DFT results

compound  symmetry  system  method  remark  result  experiment
La2Fe2CoPtB4  C222  +0.75% uniaxial strain along [001]  HSE06  -  computed VBM–CBM gap 0.00 eV  -
YCuSi  P4/nmm  at 3 GPa  PBEsol  -  volume 17.4 Å^3/atom  YCuSi (P63/mmc) at ambient pressure: volume 18.49 Å³/atom (diffraction)
Sc$_{2}$MnAlO$_{6}$  R3  -  PBEsol  -  N(E) within ~0.2 eV of E$_{F}$ 0.403 states/eV per atom; near-E$_{F}$ spin polarization 100 %; largest single-site spin moment (m$_{max}$) 3.556 Bohr magnetons  -
Ba$_{2}$Lu$_{2}$O$_{5}$  C2/m  -  PBEsol  -  absorption edge at α = 10 μm⁻¹ 4.217 eV; R at 589 nm 13.64 %; RI at 589 nm 2.171; extinction coefficient κ (λ = 589 nm) 0.000; RI at 193 nm 2.329; extinction coefficient κ (λ = 193 nm) 1.121  -
B2 PdCu  Pm$\bar{3}$m  -  HSE06  -  volume 13.5 Å^3/atom  volume 13.34 Å³/atom (diffraction)
LaIrIn2  Cmcm  -  HSE06  -  N(E) within ~0.2 eV of E$_{F}$ 0.507 states/eV per atom  -
XeC$_{2}$O$_{4}$F$_{2}$  C2/m  at 6 GPa  r2SCAN+D3(BJ)  -  effective mass of electrons 1.64 m0  -
PbFCl-type lanthanum sulfofluoride  -  +1% biaxial strain in the (001) plane  LDA  -  reciprocal of the direction-averaged inverse hole effective mass 1.039 m0; energy difference ΔE with respect to the unstrained lattice 1.849 meV atom⁻¹; average in-plane stress (tensile positive) 1.589 GPa  -
Ti$_{2}$HfMoC$_{4}$  C2/m  -  r2SCAN  -  avg. NN distance at the Hf site (6 neighbors) 2.246 Å  -
AlTaO4  Cmcm  -  r2SCAN  -  bulk modulus 106 GPa  -
RhCoPtAl  Pmmm  spins parallel  HSE06  doubtful  largest single-site spin moment (m$_{max}$) 2.354 Bohr magnetons  -
Ru$_{2}$AgNiAl$_{4}$  P4mm  -  PBEsol  -  computed VBM–CBM gap 0.00 eV  -
MgHg$_{2}$S$_{3}$  Cc  -2.4% uniaxial strain along [010]  HSE06  -  computed VBM–CBM gap 1.63 eV  -
ordered Sc$_{0.5}$Al$_{0.5}$N  C2/m  -  PBEsol  -  computed VBM–CBM gap 0.66 eV  -
Mn$_{3}$Fe$_{2}$Ni$_{2}$  Imm2  at 5 GPa  PBEsol  doubtful  longest Ni bond length in the first coordination shell 2.480 Å; relative volume change -2.461 %  -
FePdS2  P-6m2  on the lattice of VPdS2  HSE06  -  magnetic moment per atom 0.74 μB/atom  -
HfPtS3Te  P3m1  on the lattice of TiPtS3Te  HSE06  -  computed lowest direct bandgap 1.500 eV  -
Ti2TaMoCo12  Fmm2  -  PBEsol+DMFT  -  largest lasting magnetic moment of any d shell in the paramagnetic regime 0.332 Bohr magnetons; largest instantaneous d-shell moment m$_{inst}$ 1.766 Bohr magnetons; quasiparticle mass renormalisation 1.552  -
UPd5Al2  I4/mmm, #139  (110) plane strained biaxially by +2.25%  vdW-DF-cx  -  magnetic moment per atom 0.27 μB/atom  -
Mo5Ag2  C2/m  -  HSE06  doubtful: it includes the strain energy of another functional's geometry  heat of formation 0.56 eV atom⁻¹  -
theta-aluminium oxide  C2/m  +3.6% uniaxial strain along [100]  HSE06  -  volume 9.5 Å^3/atom  unstrained Al2O3 (C2/m): volume 9.37 Å³/atom (diffraction)
Gd2InO2  I4/mmm  -  PET-OMat-S (machine-learned potential)  without LO-TO splitting  highest phonon wavenumber at q = 0 (without LO–TO splitting) 485 cm⁻¹  -
FeCo4In5  P4/mmm  -  PBEsol  -  cell length a 3.057 Å; lattice parameter c 15.79 Å; density 9.744 g/cm3; mean distance to the closest neighbouring atom 2.668 Å  -
cubic perovskite silver tantalate  -  -  B3LYP  -  Poisson's ratio from the Hill-averaged bulk and shear moduli 0.296; aggregate compressional wave velocity V$_{P}$ 6.290 km s⁻¹; speed of sound (shear waves, polycrystal) 3.387 km s⁻¹; elastic Debye temperature θ$_{D}$ 482.4 K  -